Calculated properties

r2SCAN+rVV10 gives AgMgGaSe3 (No. 8) a ΔHf of -0.80 eV/atom.
r2SCAN predicts that ordered ZnSn0.5Ge0.5Sb2 (No. 82) has a ΔHf of -0.08 eV/atom.
HSE06 gives BiGaTeO6 (No. 163) a ΔHf of -1.34 eV/atom.
r2SCAN gives NbVP (No. 62) a ΔHf of -0.99 eV/atom.
HSE06 gives ScVO2(SeO3)2 (No. 14) a ΔHf of -1.86 eV/atom.
r2SCAN gives BaAgAs (No. 194) a ΔHf of -0.95 eV/atom.
r2SCAN predicts that Li2Ca6Zn (No. 69) has a ΔHf of -0.04 eV/atom.
r2SCAN+rVV10 predicts that Bi6TeO12 (No. 148) has a ΔHf of -1.34 eV/atom.
r2SCAN gives KNaGdTaO5 (No. 129) a ΔHf of -2.97 eV/atom.
r2SCAN+U gives Ni2V4O9 (No. 9) a ΔHf of -2.14 eV/atom.
r2SCAN+rVV10 gives CuHg2AlSe4 (No. 82) a ΔHf of -0.49 eV/atom.
r2SCAN gives suanite (magnesium pyroborate) a ΔHf of -2.85 eV/atom.
r2SCAN+rVV10 gives Er2GaSe (No. 63) a ΔHf of -1.44 eV/atom.
r2SCAN gives V5SiB2 T2 phase a ΔHf of -0.76 eV/atom.
HSE06 predicts that Ag3PS4 (silver thiophosphate) (No. 31) has a ΔHf of -0.28 eV/atom.
Experiment gives NiSi (Pnma) a formation enthalpy of -86.3 kJ/mol, or -0.447 eV/atom. PBEsol gives MnP-type NiSi (Pnma) a ΔHf of -0.59 eV/atom.
r2SCAN predicts that O'3-sodium nickel oxide has a ΔHf of -1.40 eV/atom.
r2SCAN+rVV10 gives Ag2CdGeS4 (Pmn21) a ΔHf of -0.43 eV/atom.
r2SCAN predicts that AlGe (P21/c) has a ΔHf of 0.04 eV/atom.
r2SCAN+rVV10 predicts that Cd2PCl2 (No. 14) has a ΔHf of -0.93 eV/atom.
HSE06 predicts that YInO3 (yttrium indium oxide) (No. 62) has a ΔHf of -2.62 eV/atom.
r2SCAN+U gives GdMoO4Cl (No. 12) a ΔHf of -2.63 eV/atom.
r2SCAN gives GdIrSi3 (No. 107) a ΔHf of -0.83 eV/atom.
r2SCAN predicts that SrAl12O19 (strontium hexaaluminate) (No. 186) has a ΔHf of -3.32 eV/atom.
r2SCAN gives Lu3S4 (No. 139) a ΔHf of -2.25 eV/atom.
HSE06 predicts that Zn3SeS2 (No. 9) has a ΔHf of -0.93 eV/atom.
HSE06 predicts that SiTeS (No. 2) has a ΔHf of -0.42 eV/atom.
r2SCAN+rVV10 predicts that Sr4GeI4 (No. 12) has a ΔHf of -1.57 eV/atom.
r2SCAN gives TlTaTeO6 (No. 149) a ΔHf of -1.80 eV/atom.
r2SCAN+rVV10 predicts that Ba2ThSe4 (No. 55) has a ΔHf of -2.26 eV/atom.
r2SCAN gives Sc2GeTe4 (C2/m) a ΔHf of -1.00 eV/atom.
PBE0 predicts that Ag2ZrF7 (No. 63) has a ΔHf of -2.49 eV/atom.